Simulation summary

- Na5PS4Cl2 in Amm2: r²SCAN effective mass of electrons 1.50 m₀
- monoclinic La-Ru-Zn compound La4RuZn in C2/c: r²SCAN principal component of the electric field gradient at the ruthenium site -22.5 ×10²¹ V/m², EFG asymmetry parameter η at the Ru site 0.34, magnitude of C_Q(Ru) 251 MHz, highest Ru NQR frequency 73.6 MHz, principal component of the electric field gradient at the zinc site 0.67 ×10²¹ V/m², EFG asymmetry parameter η at the Zn site 0.89
- La2NiC4 in Ibam: r²SCAN 450 nm reflectance 37 %, 550 nm reflectance 43 %, 633 nm reflectance 41 %, 650 nm reflectance 41 %
- sarabauite (CaSb10O10S6): r²SCAN cell volume per atom 20.6 Å³ per atom; vs observed: volume = 19.86 Å³/atom (diffraction)